Calculated properties

Ta2TiNb12 (I4/m), -1.5% uniaxial strain along [001] | PET-MAD-S 1.6 (machine-learned potential) | atomic volume 18.1 Å^3/atom
orthorhombic B₂Mn₆Si (Immm, no. 71) | DFT-PBEsol | computed band gap Eg 0.00 eV
trigonal CdS₃SeZn₃ (P3m1, no. 156) | Stillinger-Weber (force field) | atomic volume 21.6 Å^3/atom
cubic Cu₄MgZr (F4̄3m, no. 216) | mBEEF | atomic volume 14.2 Å^3/atom
trigonal PbS₃Sn₂ (P3̄m1, no. 164) | DFT-PBEsol | minimum optical phonon frequency ω_min at the Γ point (imaginary modes negative) 44.93 cm-1
tetragonal BiOBr (P4/nmm), -1.5% biaxial strain in the (001) plane | GW (G0W0 from PBE) | E_onset (α = 10 μm⁻¹) 4.862 eV | R at 589 nm 17.35 % | real refractive index (589 nm) 2.428 | 589 nm extinction coefficient 0.000 | real refractive index (193 nm) 3.149 | 193 nm extinction coefficient 2.116 [measured: BiOBr (layered BiOBr, P4/nmm): refractive index = 2.2 (nanostructure, at 1550 nm, in the basal plane, spectral ellipsometry)]
L21 AlCo₂Ti, +3% uniaxial strain parallel to [001] | DFT-HSE06 (remark: doubtful) | computed band gap Eg 0.00 eV
Ge2Bi2Se5, sheet, +1% biaxial strain in its plane | DFT-HSE06 | average nearest-neighbor distance ⟨dNN⟩ 2.839 Å | shortest Ge–neighbor distance in the first coordination shell 2.839 Å | distance from germanium to the furthest atom in its first coordination sphere 2.856 Å
orthorhombic Ag₅Cu (Cmmm, no. 65), biaxial ε∥ = -3%, (001) plane | DFT-PBEsol | computed band gap Eg 0.00 eV
monoclinic GaMgN₃Si (Cc, no. 9) | DFT-PBEsol (remark: doubtful) | directionally averaged hole effective mass (harmonic mean) 1.307 m0
monoclinic CoFe₂Pt₃ (P2/m, no. 10) | EAM (force field) | bulk modulus 220 GPa
hexagonal MnTe (P6₃/mmc, no. 194) | DFT-PBEsol | mean magnitude of the group velocity on the Fermi surface 3.037 10⁵ m/s | maximum site-projected spin moment 3.573 μB [measured: ordered moment = 4.62 μB (for Mn, at 2 K, by neutron diffraction, on a single crystal)]
tetragonal BaCs₂F₂SrTe₂ (P4mm, no. 99), P = 3 GPa | SCAN0 | computed smallest valence-to-conduction band gap at the same k-point 2.616 eV
orthorhombic BrClFH₃Pb (Pnma, no. 62) | r2SCAN+rVV10 | directionally averaged hole effective mass (harmonic mean) 2.514 m0
TlInF6 (R-3), on the lattice of BiInF6 | PET-MAD-S 1.6 (machine-learned potential) | bulk modulus 16 GPa
tetragonal Ca₂O₅Sc₂ (P4/mmm, no. 123) | DFT-PBEsol | electron effective mass 0.76 m0
MnFe5Ga6 (Immm) | HSE03 (remark: not the ground state) | computed band gap Eg 0.00 eV
wurtzite ZnO (P63mc), +1.2% biaxial strain in the (10-10) plane | DFT-r2SCAN | electron effective mass 0.18 m0 [measured: unstrained ZnO (P63mc): electron mass = 0.26 m_e (average over directions if wurtzite)]
cubic Cu₆Se₈SnW (F4̄3m, no. 216) | DFT-r2SCAN | directionally averaged hole effective mass (harmonic mean) 0.267 m0
orthorhombic Hf₃Ir₆TiY₂ (Immm, no. 71) | TASK | density of states within about 0.4 eV of the Fermi energy 0.543 states/eV per atom
cubic CdCu₇ (Fm3̄m, no. 225), keeping the Cu₇In lattice | DFT-PBEsol | bulk modulus 139 GPa
rhombohedral C₂SiW (R3m, no. 160) | WC | computed band gap Eg 0.00 eV
CaFe6Ni3As5 (P63/mmc) | DFT-PBE | magnetic moment 0.00 μ_B/atom
tetragonal PdPtSb₄ (P4/mmm, no. 123) | PBEsol+DMFT | largest local d moment surviving at long times in the paramagnet 0.006 μB | largest unscreened (instantaneous) d-shell local moment 0.728 μB | mass enhancement m*/m 1.005
trigonal O₂Pu₂S (P3̄m1, no. 164), +0.8% uniaxial strain parallel to [0001] | DFT-r2SCAN | maximum site-projected spin moment 4.950 μB | strain energy 0.444 meV per atom | stress along the uniaxial loading direction (positive for tension) 1.149 GPa
monoclinic FeSe₂Tl (C2/m, no. 12), -1% uniaxial strain parallel to [010] | PBEsol+DMFT (remark: not the ground state) | largest local d moment surviving at long times in the paramagnet 0.999 μB | largest unscreened (instantaneous) d-shell local moment 2.068 μB | mass enhancement m*/m 2.002
K4OBr2 (I4/mmm), +3% uniaxial strain along [110], other dimensions held | vdW-DF-cx | electron effective mass 0.39 m0
tetragonal In₈Pd (I4/mmm, no. 139) | SevenNet-l3i5 (machine-learned potential) (remark: doubtful: it relaxed to a cell whose proportions differ from the given one's by over 8%) | ΔEf -0.08 eV per atom
Nb2MoCu (P4/mmm) | DFT-r2SCAN | D_calc 9.029 g/cm3 | average nearest-neighbor distance ⟨dNN⟩ 2.743 Å | lattice constant a 3.256 Å | lattice constant c 5.989 Å | mean bond length between the Cu site and its 8 nearest neighbours 2.739 Å
orthorhombic Rh₂Si₂U (Fmmm, no. 69), +2.25% biaxial strain parallel to (110), zero out-of-plane strain | DFT-PBEsol | density of states within about 0.4 eV of the Fermi energy 1.586 states/eV per atom | maximum site-projected spin moment 1.818 μB | strain energy 22.81 meV per atom | average in-plane stress (tensile positive) 9.456 GPa [measured: unstrained Rh2Si2U (I4/mmm): ordered moment = 1.96 μB (powder, for U, 4.2 K, neutron diffraction)]
hexagonal CaHHgP (P6₃mc, no. 186) | DD-RSH-CAM | computed band gap Eg 1.34 eV
orthorhombic CdPb₂S₄Sn (Pmm2, no. 25) | DFT-HSE06 (remark: doubtful: it includes the strain energy of another functional's geometry) | ΔEf -0.49 eV per atom